Simulation summary

Crystal  Symmetry  experiment  Functional  Cell volume per atom [A^3/atom]
CsGeI₃  C2/m  CsGeI3 (R3m): volume = 42.79 Å³/atom (293 K, diffraction)  r²SCAN+rVV10  41.4
intermetallic Ba₃PdAu  Amm2  -  r²SCAN  39.9
hexagonal Ni₂Si  -  volume = 10.51 Å³/atom (diffraction)  r²SCAN  10.7
ScZr5In3  P63/mcm  -  r²SCAN  22.5
RhCu3  Pm-3m  -  r²SCAN  12.1
manganese rhodium oxide Mn₂RhO₆  P3̄1m  -  r²SCAN+U+rVV10  10.7
BaPt2AlSn  P21/m  -  r²SCAN  22.9
LaS₂Br₂  C2/m  -  r²SCAN+rVV10  35.5
intermetallic Mg₂Ni₃Cu  R3̄m  -  r²SCAN  13.1
strontium silver arsenide Sr₂AgAs  Amm2  -  r²SCAN+rVV10  29.0
Ru₉MgLa₂Sr₁₈O₄₀  C2/m  -  r²SCAN  13.7
strontium calcium rhodium germanide SrCaRh₂Ge₂  P4mm  -  r²SCAN  21.8
SnV₄C₂Sb  P6̄m2  -  r²SCAN  13.6
scandium ruthenium iridium silicide Sc₂RuIr₃Si₄  P4̄m2  -  r²SCAN  15.8
gallium bismuth arsenide Ga₄Bi₃As  P4̄3m  -  r²SCAN+rVV10  29.1
scandium zirconium antimonide ScZrSb  I4/mmm  -  r²SCAN  23.1
CaY2Ir9  R-3m  -  r²SCAN  17.6
(NO)(IF5)(NO3)  P-1  -  r²SCAN+rVV10  13.2
manganese palladium arsenide MnPdAs  P2₁/m  -  r²SCAN  15.7
Ca7Mg3  C2/m  -  r²SCAN  36.1
francium copper arsenide Fr₃Cu₃As₂  R3̄m  -  r²SCAN+rVV10  31.0
C₃₂H₂₆O₂  P1̄  -  r²SCAN+rVV10  9.2
cesium thallium manganese chloride Cs₂Tl₂MnCl₆  C2/m  -  r²SCAN+U+rVV10  33.4
BaRhIrO6  P312  -  r²SCAN  14.9
intermetallic V₆Mn₅Fe  Immm  -  r²SCAN  13.3
W3MoTe6Se2  P-6m2  -  r²SCAN+rVV10  24.3
intermetallic BaMg₂IrIn  P4/mmm  -  r²SCAN  27.2
FeAgCs₂Cl₆ double perovskite  -  -  r²SCAN+U+rVV10  26.5
Mg16ZrAl12  R3m  -  r²SCAN  19.5
Sc4Co2NiGa  R-3m  -  r²SCAN  16.5
lithium cobalt tin oxide Li₂CoSnO₄  P2/m  -  r²SCAN+U  9.9
rubidium lead plutonium oxide Rb₂PbPu₃O₁₂  P1̄  -  r²SCAN+U  16.9